* Cd₄SSnTe₄ (R3m), on the lattice of SnGe4STe4: revTPSS density of electronic states g(E) within roughly 0.2 eV on either side of the Fermi level 0.205 states/eV per atom
* MoS₈W₃ (P6̄m2), -1.5% biaxial strain in the (0001) plane: PET-MAD-S 1.6+D3(BJ) (machine-learned potential) cell volume per atom 17.5 Å^3/atom
* HfZrSi2O8 (Amm2), at 1.5 GPa: PBE hole eff. mass (directional harmonic avg.) 1.248 mₑ
* C₂Cd₃Te₂Zn₃ (Cmm2), +3.6% biaxial strain in the (001) plane: PBE longest Te bond length in the first coordination shell 2.927 Å, lattice strain Δd/d0 of the (001) planes -3.310 %
* MoN₂Ti (P3m1): PET-MAD-S 1.6 (machine-learned potential) elastic constant C44 2.84 GPa, Voigt-Reuss-Hill Poisson ratio ν_VRH 0.432
* BiBrO (Pnma), +0.75% biaxial strain in the (001) plane: r2SCAN lowest q = 0 optical phonon frequency ν_opt (minus sign if imaginary) 30.85 cm-1, mean clamped-ion dielectric constant 5.697, static refractive index n(0) averaged over directions 2.387; vs experiment: BiBrO (layered BiBrO, P4/nmm): refractive index = 2.2 (nanostructure, at 1550 nm, in the basal plane, spectral ellipsometry)
* Ag₅CuSn₆ (P3̄m1): PET-OMat-S (machine-learned potential) cell volume per atom 23.4 Å^3/atom
* O₄SiZn₂ (I4̄2d), +1.5% biaxial strain in the (001) plane, other dimensions held: mBJ average electron effective mass 0.43 mₑ